[PET-OMat-S (machine-learned potential)] HfAuAgZn [Imm2, #44]: mean atomic volume = 17.7 Å³ per atom
[r2SCAN] ordered Mg0.75Zn0.25O [Pmmm, #47]: mean atomic volume = 9.4 Å³ per atom
[MACE-MPA-0 (machine-learned potential)] rhombohedral NiF3 [R-3c, #167]: mean atomic volume = 12.4 Å³ per atom
[HSE06+D3(BJ)] OF2 [I4_1/amd, #141]: mean atomic volume = 19.5 Å³ per atom
[BEEF-vdW] TiIrGa5 [P4/mmm, #123]: mean atomic volume = 16.8 Å³ per atom
[PBEsol] La3Y3Zn3AlTl2 [Imm2, #44]: mean atomic volume = 25.6 Å³ per atom
[PBEsol] Sc2RuGa [P4/mmm, #123], under 1.5 GPa: mean atomic volume = 16.9 Å³ per atom
[HSE06] HfZr4Au [P4/mmm, #123]: mean atomic volume = 22.1 Å³ per atom
[PET-OMat-S+D3(BJ) (machine-learned potential)] Si3GeTe4I4 [P1], -1.5% biaxial strain in the (010) plane: mean atomic volume = 34.0 Å³ per atom
[MACE-MPA-0 (machine-learned potential)] fluorite-type PtSn2: mean atomic volume = 23.5 Å³ per atom; vs experiment: volume 22.25 Å³/atom (diffraction)
[r2SCAN] RbLiSeO4 [F-43m, #216]: mean atomic volume = 18.7 Å³ per atom
[MACE-MPA-0 (machine-learned potential)] CuAlSnTe4 [I-4]: mean atomic volume = 32.2 Å³ per atom
[PBEsol] RhCu2Ag2 [C2/m, #12]: mean atomic volume = 14.0 Å³ per atom
[HSE06] ScLu2AlO6 [C2/m, #12]: mean atomic volume = 11.1 Å³ per atom
[PBEsol] BeHg4Se5 [I-4, #82]: mean atomic volume = 25.8 Å³ per atom
[PBEsol] Sc2SrSnO6 [R3, #146]: mean atomic volume = 12.8 Å³ per atom